| Compound | Symmetry | Case | experiment | Functional | Remark | Electron work function [eV] |
|---|---|---|---|---|---|---|
| TiBr3 | R-3 | sheet, 2 layers | - | PBE+D3(BJ) | - | 4.96 |
| BiSb3Se2Te4 | - | Ti_Sb center (site 2 of 3) in a sheet, sublattice concentration 1/6 | - | PBE | doubtful | 4.29 |
| TaTe4 | P4/mcc | (110) slab, t_film = 9.2 Å | - | r2SCAN | - | 4.12 |
| Cu2Sb-type MnAlGe | P4/nmm | (100) slab, t_film = 5.8 Å | - | PBE | - | 4.55 |
| CoPd | Pmmn | (100) slab, t_film = 7.9 Å | - | PBEsol | - | 4.60 |
| ZrCuSiP | P4/nmm | (100) surface, 3.6 Å film | - | WC | - | 4.53 |
| Ni3In2Sb2 | C2/m | (001) surface, 5.1 Å film | - | r2SCAN | - | 4.36 |
| L10 NiFe | P4/mmm | (101) slab, t_film = 6.2 Å | - | PBE | - | 4.84 |
| monoclinic Cr3Te4 | - | (001) slab, t_film = 6.1 Å | Cr3Te4 (C2/m): work function 5.49 eV (film, 7 nm, synchrotron photoemission) | PBE | - | 4.78 |
| Ni3Sn | Pmmn | (100) slab, t_film = 6.3 Å | - | LDA | - | 4.89 |
| O1-CoO2 | P-3m1 | sheet, 1 layer | - | vdW-DF-cx | - | 7.71 |
| Fe3Sn | Fm-3m | (110) slab, t_film = 8.4 Å | - | RPBE | - | 4.16 |
| Si2C | Fd-3m | (001) slab, t_film = 10.1 Å | - | r2SCAN | - | 4.43 |
| PdAuSn2 | P-3m1 | (11-20) slab, t_film = 6.4 Å | - | PBE | - | 4.16 |
| NiPdGe2 | Pmn21 | (100) slab, t_film = 5.3 Å | - | PBE | - | 4.38 |
| hcp Au | - | (0001) slab, t_film = 12.0 Å | Au (phase not stated): work function 5.1 eV (typical value, very clean surface) | rSCAN | - | 5.31 |
| W | - | (001) film, roughly 8 angstroms thick | - | PBE+rVV10L | - | 4.44 |
| BaSi | Cmcm | (100) surface, 5.0 Å film | - | PBEsol | - | 2.28 |
| RuIrZnSn | P4mm | (110) slab, t_film = 8.8 Å | - | PBE | - | 4.52 |
| ScB12 | Fm-3m | (001) slab, t_film = 7.4 Å | - | optB88-vdW | - | 5.52 |
| CoPtGeSi | Pmn21 | (100) slab, t_film = 3.5 Å | - | PW91 | - | 4.67 |
| MnP-type CrP | - | (100) slab, t_film = 10.6 Å | - | optB88-vdW | doubtful | 5.01 |
| IrGa3 | P42/mnm | (100) slab, t_film = 13.0 Å | - | PBEsol | - | 4.79 |
| hcp Zn | P63/mmc | (0001) slab, t_film = 12.3 Å | work function 4.26 eV ((0001) face, photoelectric) | PBE | - | 3.99 |
| MoPBr | - | neutral P_Br center in a sheet, 36-atom host supercell | - | LDA | doubtful | 3.92 |
| HfTiN2 | P4/nmm | (100) surface, 4.7 Å film | - | rev-vdW-DF2 | - | 3.77 |
| LaMn2Si2 | I4/mmm | (101) slab, t_film = 3.7 Å | - | PBEsol | - | 4.72 |
| ZrWC | P3m1 | (11-20) slab, t_film = 7.8 Å | - | PBEsol | - | 3.38 |
| Ni3Fe | Pmmn | (100) slab, t_film = 8.0 Å | - | PBEsol | - | 5.16 |
| TaMnSi4 | C2/m | (100) slab, t_film = 15.6 Å | - | PBE | - | 4.61 |
| BiSbTe3 | - | neutral Va_Bi center in a sheet, 20-atom host supercell | - | PW91 | doubtful | 5.14 |
| Si2CGe | P3m1 | (11-20) slab, t_film = 3.5 Å | - | PBEsol | - | 4.57 |